Calculated properties

Compound; Space group; Case; Method; Remark; Result; measured
rocksalt lanthanum monotelluride; -; -; vdW-DF-cx; -; "isotropic shear modulus 23.4 GPa; isotropic Young's modulus 62.2 GPa; isotropic Poisson's ratio 0.333; elastic constant C11 164 GPa; elastic constant C12 11.2 GPa; elastic constant C13 11.2 GPa"; -
NaCl-type stannous telluride; -; -; OFR2; "negative for an imaginary frequency, though too near zero to be told from a real one; without LO-TO splitting"; highest zone-center phonon frequency -16 cm-1; zone-centre TO phonon = 3.2 meV (rock salt, 4 K)
spinel cadmium dichromium tetraoxide; -; -; BLYP; -; calculated band gap 1.36 eV; -
CaSnO3; Pnma; -; optB88-vdW; -; formation energy -2.51 eV/atom; -
Pt₃Er; Pm3̄m, #221; -; HSE06; -; lattice constant a 4.060 Å; a = 4.05 Å (ordered Cu3Au type)
NaCl-type thorium monosulphide; -; -; revTPSS; -; formation energy -1.94 eV/atom; formation enthalpy = -418.7 kJ/mol, or -2.17 eV/atom (face-centred cubic)
cotunnite-type SrH2; Pnma; -; revPBE; -; volume 15.4 Å³/atom; volume = 14.93 Å³/atom (293 K, diffraction)
Au₂Hf; I4/mmm, #139; -; MS2; -; formation energy -0.61 eV/atom; -
La₁₀OSe₁₄; I4₁/acd, #142; -; LDA; -; "lattice constant a 15.635 Å; lattice constant c 20.646 Å"; a = 15.888, c = 21.014 Å (153 K, diffraction)
Nb₂CuTl₃Se₁₂; P2₁/c, #14; at the r2SCAN+rVV10 geometry; B3LYP; it relaxed far from the starting structure; calculated least direct gap 2.10 eV; -
H4B2O4; P21/c; -; BLYP; it relaxed far from the starting structure; formation energy -1.41 eV/atom; H4B2O4 (phase not stated): formation enthalpy = -335.6 kcal/mol (single crystal, 298 K, reaction calorimetry)
rutile tin(IV) oxide; -; -; r2SCAN; -; "longitudinal speed of sound 6.99 km/s; transverse speed of sound 3.77 km/s"; longitudinal speed of sound = 6.91 km/s (rutile, polycrystal), transverse speed of sound = 3.4 km/s (cassiterite)